DFT results

| Compound | Space group | System | Method | Result | lab value |
|---|---|---|---|---|---|
| ordered Na0.5Li0.5TaO3 | R32, No. 155 | - | SevenNet-l3i5 (machine-learned potential) | polycrystalline shear modulus in the Voigt-Reuss-Hill approximation 79.64 GPa; Hill Young's modulus EH 199.4 GPa; C11 249.7 GPa; C12 57.32 GPa; C13 89.07 GPa; C33 238.2 GPa | - |
| NaLi2F3 | P21/m, No. 11 | - | SevenNet-l3i5 (machine-learned potential) | polycrystalline shear modulus in the Voigt-Reuss-Hill approximation 27.24 GPa; Hill Young's modulus EH 68.09 GPa; frequency of the highest optical mode at Γ in the computed cell 520.6 cm^-1; energy relative to the ordered P2/m structure -16.04 meV atom⁻¹ | - |
| Ta2Nb2WGe5 | R-3m | - | PET-OMat-S (machine-learned potential) | polycrystalline shear modulus in the Voigt-Reuss-Hill approximation 32.66 GPa; Hill Young's modulus EH 91.09 GPa; C11 195.6 GPa; C12 94.30 GPa; C13 142.6 GPa; C33 145.9 GPa | - |
| NbAs | I41md, No. 109 | lattice fixed to that of NbP | PET-OMAD-S (machine-learned potential) | polycrystalline shear modulus in the Voigt-Reuss-Hill approximation 91.18 GPa; Hill Young's modulus EH 244.0 GPa; C11 365.6 GPa; C12 253.1 GPa; C13 199.5 GPa; C33 278.5 GPa | - |
| CuPt-ordered InP0.5As0.5 | - | - | GFN1-xTB (tight binding) | polycrystalline shear modulus in the Voigt-Reuss-Hill approximation 19.45 GPa; Hill Young's modulus EH 52.68 GPa; C11 90.34 GPa; C12 47.69 GPa; C13 42.47 GPa; C33 95.70 GPa | - |
| CdS2 | Pa-3, No. 205 | lattice fixed to that of ZnS2 | PBE | polycrystalline shear modulus in the Voigt-Reuss-Hill approximation 30.97 GPa; Hill Young's modulus EH 86.43 GPa; C11 197.7 GPa; C12 107.9 GPa; C44 24.06 GPa | - |
| α-GeTe | R3m | - | LDA | polycrystalline shear modulus in the Voigt-Reuss-Hill approximation 35.57 GPa; Hill Young's modulus EH 85.41 GPa; C11 112.0 GPa; C12 20.02 GPa; C13 28.24 GPa | shear modulus = 23.4 GPa (ultrasonic pulse-echo time of flight), Young's modulus = 58.5 GPa (rhombohedral, ceramic, 300 K, derived from ultrasonic sound velocities) |
| A-type La2O3 | - | - | PBE | polycrystalline shear modulus in the Voigt-Reuss-Hill approximation 36.75 GPa; Hill Young's modulus EH 99.51 GPa; C11 196.1 GPa; C12 117.3 GPa; C13 77.22 GPa | - |